{"compound": "Be2Au", "space_group": "#227", "method": "DFT (PBE)", "mean atomic volume [Å³/atom]": 11}
{"compound": "TaSn2CoS8", "space_group": "#1", "method": "r2SCAN+rVV10", "mean atomic volume [Å³/atom]": 21}
{"compound": "Zn2BaO3", "space_group": "#36", "method": "r2SCAN meta-GGA", "mean atomic volume [Å³/atom]": 15}
{"compound": "Ru4SiP", "space_group": "P4mm", "method": "r2SCAN meta-GGA", "mean atomic volume [Å³/atom]": 14}
{"compound": "Mg3Na4Sb2O10", "space_group": "#12", "method": "r2SCAN meta-GGA", "mean atomic volume [Å³/atom]": 12}
{"compound": "Mg2KCsF6", "space_group": "#187", "method": "r2SCAN meta-GGA", "mean atomic volume [Å³/atom]": 16}
{"compound": "GaRh6AcGe3", "space_group": "#187", "method": "r2SCAN meta-GGA", "mean atomic volume [Å³/atom]": 16}
{"compound": "Ga2TeSe2", "space_group": "#109", "method": "HSE06+D3", "mean atomic volume [Å³/atom]": 27, "experiment": "volume 28.26 Å³/atom (diffraction)"}
{"compound": "PbPd2Y2Dy3", "space_group": "#121", "method": "r2SCAN meta-GGA", "mean atomic volume [Å³/atom]": 26}
{"compound": "Pt2Gd3Ca2Sb", "space_group": "#121", "method": "r2SCAN meta-GGA", "mean atomic volume [Å³/atom]": 27}
{"compound": "Ca2H2S3", "space_group": "#166", "method": "DFT (PBEsol)", "mean atomic volume [Å³/atom]": 19}
{"compound": "Pb2Cs6O5", "space_group": "#12", "method": "r2SCAN+rVV10", "mean atomic volume [Å³/atom]": 29}
{"compound": "NiB", "space_group": "Cmcm", "method": "DFT (PBE)", "mean atomic volume [Å³/atom]": 8, "experiment": "volume 8.02 Å³/atom (diffraction)"}
{"compound": "PtYSb", "space_group": "#216", "method": "r2SCANh", "mean atomic volume [Å³/atom]": 24, "experiment": "volume 23.05 Å³/atom (diffraction)"}
{"compound": "VTi2B2C2", "space_group": "#160", "method": "r2SCAN meta-GGA", "mean atomic volume [Å³/atom]": 9}
{"compound": "Na2PO3", "space_group": "#12", "method": "r2SCAN meta-GGA", "mean atomic volume [Å³/atom]": 13}
{"compound": "Ac8As8O25", "space_group": "#6", "method": "r2SCAN meta-GGA", "mean atomic volume [Å³/atom]": 15}
{"compound": "Pd5Ga7", "space_group": "R-3m", "method": "r2SCAN meta-GGA", "mean atomic volume [Å³/atom]": 16}
{"compound": "AlLaI", "space_group": "#166", "method": "r2SCAN meta-GGA", "mean atomic volume [Å³/atom]": 35}
{"compound": "V2MgBaNa2O8", "space_group": "#164", "method": "r2SCAN meta-GGA", "mean atomic volume [Å³/atom]": 14}
{"compound": "GaPtSi", "space_group": "#166", "method": "r2SCAN meta-GGA", "mean atomic volume [Å³/atom]": 17}
{"compound": "RbI3", "space_group": "#62", "method": "r2SCAN+rVV10", "mean atomic volume [Å³/atom]": 43}
{"compound": "Co2P", "space_group": "Pnma", "method": "r2SCAN meta-GGA", "mean atomic volume [Å³/atom]": 11, "experiment": "volume 10.92 Å³/atom (diffraction)"}
{"compound": "Y3O4Br", "space_group": "#63", "method": "r2SCAN meta-GGA", "mean atomic volume [Å³/atom]": 17}
{"compound": "huntite-type GdAl3B4O12", "method": "r2SCAN meta-GGA", "mean atomic volume [Å³/atom]": 9, "experiment": "volume 9.06 Å³/atom (diffraction)"}
{"compound": "Zn3Tl2Se4", "space_group": "#115", "method": "r2SCAN+rVV10", "mean atomic volume [Å³/atom]": 25}
{"compound": "Re2Pd2Ag", "space_group": "P-3m1", "method": "r2SCAN meta-GGA", "mean atomic volume [Å³/atom]": 15}
{"compound": "PtP2", "space_group": "#58", "method": "r2SCAN meta-GGA", "mean atomic volume [Å³/atom]": 16, "experiment": "PtP2 (Pa-3): volume 15.40 Å³/atom (diffraction)"}
{"compound": "FeY2", "space_group": "#140", "method": "DFT (PBE)", "mean atomic volume [Å³/atom]": 24}
{"compound": "beta-USi2", "space_group": "#191", "method": "DFT (PBE)", "mean atomic volume [Å³/atom]": 18, "experiment": "volume 20.08 Å³/atom (diffraction)"}
{"compound": "Tl4Pt6B", "space_group": "#166", "method": "r2SCAN meta-GGA", "mean atomic volume [Å³/atom]": 19}
{"compound": "Al13Ti5Hf2", "space_group": "#25", "method": "r2SCAN meta-GGA", "mean atomic volume [Å³/atom]": 16}